At the DFT-PBEsol level, TlAlPAs (P3m1) shows a V/N of 24.8 Å³/atom. According to rSCAN, SrAgSn3 (I4mm) has an electronic density of states near the Fermi level (within about 0.2 eV) of 0.267 states/eV per atom. At the DFT-HSE06 level, L12 Fe3Ge ([111] axis strained uniaxially by -2%) (remark: without LO-TO splitting) shows a maximum zone-center phonon frequency (no LO-TO splitting) of 301 1/cm. According to r2SCAN-L, YZr3 (P4/mmm) has an electronic density of states near the Fermi level (within about 0.2 eV) of 1.427 states/eV per atom and a mean Fermi velocity ⟨vF⟩ of 2.589 10⁵ m/s. At the PBEsol on HSE06 bands + SOC level, TiSiC2 (P-4m2) ([001] axis strained uniaxially by -2%) shows a direction-averaged μe at room temperature of 50.68 cm²/(V s), an electron mobility parallel to the applied stress at room temperature of 19.10 cm²/(V s), an electron mobility μe at room temperature averaged over directions normal to the stress axis of 66.47 cm²/(V s), a one-third of the trace of the hole mobility tensor at room temperature of 229.6 cm²/(V s), a hole mobility along the stress direction at room temperature of 304.2 cm²/(V s) and a mean hole mobility transverse to the applied stress at room temperature of 192.3 cm²/(V s). According to DFT-PBEsol, HfPt2In (P4/mmm) (remark: without LO-TO splitting) has a maximum zone-center phonon frequency (no LO-TO splitting) of 166 1/cm. As measured, unstrained WS2 (3R, R3m) has a smallest direct gap of 2.06 eV (77 K, A exciton transition energy, exciton binding not added). According to DD-RSH-CAM, 3R-WS2 (R3m) (-0.8% uniaxial strain along [1-100]) has a computed smallest direct gap of 2.544 eV. According to PET-OMat-S+D3(BJ) (machine-learned potential), Sc2GaAlN4 (P4/mmm) (+2.4% equibiaxial strain in (001)) has a strain energy of 14.78 meV/atom and an average in-plane stress (tensile positive) of 9.044 GPa. According to rSCAN, GaAlN2 (P3m1) has an orientationally averaged effective hole mass (harmonic average) of 0.697 m0. According to SCAN0, MgZn2SeTe2 (P3m1) ([0001] axis strained uniaxially by +1.2%) has a computed smallest direct gap of 2.295 eV. According to PET-OMat-S (machine-learned potential), Sr4Au2N (I4/mmm) has a lowest q = 0 optical phonon frequency ν_opt (minus sign if imaginary) of 40.34 1/cm. According to PET-OMat-S (machine-learned potential), Sr2Zn3 (P-3m1) (remark: without LO-TO splitting) has a maximum zone-center phonon frequency (no LO-TO splitting) of 188 1/cm. According to PET-OMat-S (machine-learned potential), SrPbSe2 (R-3m) has an E_form of -1.30 eV atom⁻¹. In the lab, BeSe (sphalerite, F-43m) shows a density of 4.315 g/cm³. At the DFT-r2SCAN level, BeSe (P42/mnm) shows a density of 4.045 g/cm³, an average nearest-neighbor distance of 2.215 Å, an a of 6.275 Å, a length of lattice vector c of 3.669 Å and an average of the 4 shortest interatomic distances from the Se site of 2.239 Å. According to DFT-r2SCAN, Mg4Cu2SnGe (P-6m2) has a V/N of 18.6 Å³/atom. At the DFT-PBEsol level, ordered Sr0.8Ba0.2Te (I4/mmm) shows an elastic Debye temperature θD of 201.2 K. According to DFT-r2SCAN, MnSi2 (Fm-3m) has a V/N of 14.1 Å³/atom. According to rSCAN, CdGe2ZnO4 (Pm) (remark: doubtful) has a CBM effective mass of 0.64 m0. According to MEAM (force field), CrNi5 (P-62m) has a lowest q = 0 optical phonon frequency ν_opt (minus sign if imaginary) of 150.8 1/cm. At the PET-MAD-S 1.6 (machine-learned potential) level, LiAuTe (F-43m) shows a B0 of 56 GPa. At the HISS level, CsBrCl2 (R-3m) shows a lowest q = 0 optical phonon frequency ν_opt (minus sign if imaginary) of 49.98 1/cm. According to DFT-HSE06, Li2AuAs (P63/mmc) has a computed electronic band gap of 0.00 eV. According to DFT-HSE06, Sn3Ge3Si4 (R3m) has an E_form of 0.12 eV atom⁻¹. According to r2SCAN+rVV10, YZrB4 (P6/mmm) (periodic 1/1 multilayer) has an electronic density of states near the Fermi level (within about 0.4 eV) of 0.224 states/eV per atom. According to r2SCAN+SOC, HfCuSi2 (P4/nmm) (+2.4% biaxial strain in the (001) plane, other dimensions held) has an electronic density of states near the Fermi level (within about 0.2 eV) of 0.394 states/eV per atom, a strain energy of 17.76 meV/atom and an average in-plane stress (tensile positive) of 7.375 GPa. According to WC, Cs2La2SSe3 (P3m1) (+0.75% equibiaxial strain in (0001)) has a strain energy of 0.810 meV/atom and an average in-plane stress (tensile positive) of 0.509 GPa. Experimentally, MgTiO3 (R-3) has a volume of 10.26 Å³/atom (diffraction). At the HISS level, LiNbO3-type MgTiO3 (R3c) shows a V/N of 10.0 Å³/atom. According to vdW-DF2, ZrNb3Al2C2 (P3m1) has a V/N of 16.0 Å³/atom. According to MS-B86bl, ordered Ba0.25Sr0.75O (Pm-3m) has a V/N of 18.9 Å³/atom. According to vdW-DF2, Sr2IrPtIn4 (Amm2) has an E_form of -0.57 eV atom⁻¹. According to SevenNet-0 (machine-learned potential), MgGa2GeN4 (Pm) has a V/N of 11.9 Å³/atom. At the DFT (LDA) level, YAlTe3 (P21/m) shows a V/N of 33.3 Å³/atom.